First-principles data

HSE run on Cd3 Hg3 S4 Se2 [P3m1] finished: CBM effective mass = 0.08 m_e
TM run on rhombohedral perovskite KNbO3 finished: cell volume per atom = 13.1 A^3/atom [expt.: KNbO3 (P4mm): volume = 12.98 Å³/atom (diffraction)]
LMBJ run on Cd1 Mg3 S2 Te2 [Pm] finished: CBM effective mass = 0.29 m_e
PET-OMat-S (machine-learned potential) run on Al5 Ru3 [P4mm] finished: lowest optical-branch frequency at the BZ center (negative for an imaginary mode) = 50.18 cm⁻¹
GW (G0W0 from r2SCAN) run on Li1 N3 [C2/m] finished: calculated lowest direct bandgap = 7.703 eV
HSE run on Cd1 Pb6 Se7 [I4/mmm], -0.5% (110) biaxial strain finished: perpendicular strain ε_⊥ along the (110) normal = 0.101 %
r²SCAN run on ordered Hf0.5Zr0.5N [P4/mmm] finished: product of resistivity and electron mean free path in the ab plane = 6.587 10⁻¹⁶ Ω m², c-axis resistivity–mean free path product = 6.587 10⁻¹⁶ Ω m², relative energy E_rel (reference: P63/mmc structure) = 64.57 meV per atom
r2SCAN+D3(BJ) run on OsOI2 [Immm] (remark: without LO-TO splitting) finished: highest optical phonon frequency at Γ = 774 cm⁻¹
PET-OMat-S (machine-learned potential) run on As1 Ca1 Cu2 Si1 [I4mm] (remark: without LO-TO splitting) finished: highest optical phonon frequency at Γ = 361 cm⁻¹
GGA-PBEsol run on Al4 As4 S1 Zn1 [R3m], +0.8% (0001) biaxial strain (remark: doubtful) finished: total (electronic + ionic) dielectric constant = 11.5
GGA-PBEsol run on ordered CaGe0.5Si0.5 [Amm2] finished: cell volume per atom = 23.5 A^3/atom
r²SCAN run on H6 Mg1 Sr2 [P-3m1] finished: cell volume per atom = 12.1 A^3/atom